| Crystal | Space group | Theory | Remark | Result | experiment |
|---|---|---|---|---|---|
| Cu2WBr6 | R-3 | HSEsol | - | net moment 0.22 μB/atom | - |
| B1 indium nitride | - | GGA-PBEsol | without LO-TO splitting | top optical phonon 273 cm-1 | InN (F-43m): highest zone-centre phonon 457 cm⁻¹ (film, Raman scattering) |
| TaZrCrRu | P4mm | GGA-PBEsol | without LO-TO splitting | top optical phonon 265 cm-1 | - |
| SbAs3S2Se4 | Cm | r2SCAN+D3(BJ) | - | mean distance from Sb to its 6 nearest neighbours 2.857 Å; mean distance from As to its 6 nearest neighbours 2.724 Å | - |
| Pb2Sn2CdTe5 | P3m1 | GGA-PBEsol | without LO-TO splitting | top optical phonon 165 cm-1 | - |
| CoWN2 | P6_3mc | r²SCAN | not the ground state | density of states within about 0.2 eV of the Fermi level 0.258 states/eV per atom; spin polarisation near the Fermi level -46.16 %; largest spin moment on one atom 2.225 μB | - |
| Sc2HfZrN2O4 | C2 | GGA-PBEsol | - | bulk modulus 193 GPa | - |
| SnGe3Se4 | Pm | r2SCAN+rVV10 | - | hole mass (harmonic mean over directions) 0.380 m_e | - |